Calculated properties

We ran r2SCAN+rVV10 on Au6Si (R-3m) and found that its calculated band gap is 0.00 eV.
When SrZnSn (P$\bar{6}$m2) (on the lattice of SrAgSn) is calculated with HSE03, the calculated band gap is 0.00 eV.
We ran HSEsol on MoCuCo (P2$_1$/m) (on the lattice of MoIrCo) and found that its calculated band gap is 0.00 eV.
In experiments on unstrained Bi2Se2Te (alloy, R-3m), the band gap is 0.25 eV (ARPES at 10-80 K). We ran mTASK on skippenite (Bi$_2$Se$_2$Te) (R$\bar{3}$m) (+1.5% biaxial strain in the (11-20) plane) and found that its calculated band gap is 1.73 eV.
When AgSc$_4$AlSe$_8$ (P$\bar{4}$2m) (-2.4% uniaxial strain along [100]) is calculated with HSE, the calculated band gap is 2.56 eV.
We ran r²SCAN on WRh$_3$ (I4/mmm) and found that its calculated band gap is 0.00 eV.
We ran HSE on cubic perovskite potassium trifluoromagnesate and found that its calculated band gap is 9.65 eV.
We ran HSE on TiNbRh2Cu (Ama2) and found that its calculated band gap is 0.00 eV.
When SrCu$_4$Sb$_4$ (I4/m) (on the lattice of SrAu4Sb4) is calculated with HSE, the calculated band gap is 0.00 eV.
We ran HSE06+D3(BJ) on C$_6$H$_4$FN$_3$ (Fdd2) and found that its calculated band gap is 4.44 eV.
We ran PBEsol+DMFT on half-Heusler ErNiSb (F$\bar{4}$3m) (remark: 4f levels left out) and found that its calculated band gap is 0.23 eV.
When GeAsSe (Pnna) (+1.5% uniaxial strain along [100]) is calculated with TPSSh, the calculated band gap is 2.17 eV.
When BaLuCuS$_2$Te (Cmcm) is calculated with SCAN0, the calculated band gap is 2.01 eV.
When VOF2 (Imm2) (spins up-down-up-down) is calculated with LDA (remark: doubtful: the gap is so narrow that the bands may be crossed or inverted), the calculated band gap is 0.10 eV.
We ran r²SCAN on Pd$_8$Mn (I4/mmm) (spins alternating (110) planes) and found that its calculated band gap is 0.00 eV.
When FrAgCu$_2$S$_2$ (C2/m) is calculated with HSE, the calculated band gap is 2.68 eV.
We ran HSE on ScMn$_3$S$_4$ (R$\bar{3}$m) and found that its calculated band gap is 0.00 eV.
We ran HSEsol on Sr$_4$CoNi$_3$Ga$_8$ (Cm) and found that its calculated band gap is 0.00 eV.
We ran PBE0 on BaCdBiF (P4/nmm) (on the lattice of BaMgBiF) and found that its calculated band gap is 1.60 eV.
We ran WC on RbLiGeF$_6$ (P312) and found that its calculated band gap is 6.20 eV.
When Ce$_2$Pt$_4$ZnSn$_3$ (P$\bar{4}$m2) (-2.25% biaxial strain in the (110) plane) is calculated with HSE, the calculated band gap is 0.00 eV.
Measurements on unstrained In2O3 (rhombohedral (corundum-type), from the matched diffraction card and hexagonal indexing, R-3c) find an optical gap of 3.08 eV (powder, UV-visible absorption). When corundum-type indium sesquioxide (R$\bar{3}$c) (-1.5% uniaxial strain along [1-100]) is calculated with DSH, the calculated band gap is 3.54 eV.
We ran HSE06+D3(BJ) on MnFeSe$_2$ (P$\bar{4}$m2) (+3% uniaxial strain along [001], other dimensions held) and found that its calculated band gap is 0.00 eV.
When Sc$_4$CPb$_2$ (I4/mmm) is calculated with HSE, the calculated band gap is 0.00 eV.